{"formula": "CoNi₇Si₈", "sg": "#2", "xc": "r²SCAN", "computed band gap [eV]": 0.00}
{"formula": "orthorhombic LaYO3", "sg": "Pnma", "xc": "HSE", "computed band gap [eV]": 6.32}
{"formula": "CaCd₂P₂", "sg": "#164", "measured": "band gap 1.58 eV (powder, photoluminescence)", "xc": "HSE", "computed band gap [eV]": 1.65}
{"formula": "InGaSeS", "sg": "#164", "xc": "HSE", "computed band gap [eV]": 2.08}
{"formula": "Ag₂ZnSnSeS₃", "sg": "#8", "xc": "DD-r2SCANH with spin-orbit coupling", "computed band gap [eV]": 1.30}
{"formula": "SrAuO₂", "sg": "#12", "xc": "HSE", "computed band gap [eV]": 2.88}
{"formula": "Pb5Bi4", "sg": "P21/m", "xc": "HSE06 with spin-orbit coupling", "computed band gap [eV]": 0.00}
{"formula": "Mo₄Cr₃", "sg": "#139", "xc": "r²SCAN", "computed band gap [eV]": 0.00}
{"formula": "InAl₂Sb₃", "sg": "#9", "xc": "HSEsol", "computed band gap [eV]": 1.62}
{"formula": "Li3PaS4", "sg": "P2/c", "xc": "r²SCAN", "computed band gap [eV]": 2.01}
{"formula": "hexagonal elpasolite Cs2NaAlF6", "sg": "R-3m", "xc": "an optimally tuned hybrid with spin-orbit coupling", "computed band gap [eV]": 12.33}
{"formula": "YZr₄N₅", "sg": "#87", "xc": "r²SCAN", "computed band gap [eV]": 0.00}